Calculated properties

BeAlAsTe (No. 186) / r2SCAN / energy of formation -0.53 eV per atom
Mo2O5 (C2/c), gap: HSE06, wavelength: 193, thickness: 500 / r2SCAN+U / theoretical Kane energy of the transition across the least direct gap 0.22 eV
PbTiO3 (No. 160) / HSE06 (remark: without LO-TO splitting) / top optical phonon 597 cm⁻¹ [measured: PbTiO3 (tetragonal perovskite, P4mm): highest zone-centre phonon = 626.8 cm⁻¹ (ceramic, 300 K, unpolarised Raman)]
NaCu2Ga8 (No. 139) / r2SCAN, from the Fermi surface / mean plasma frequency 6.08 eV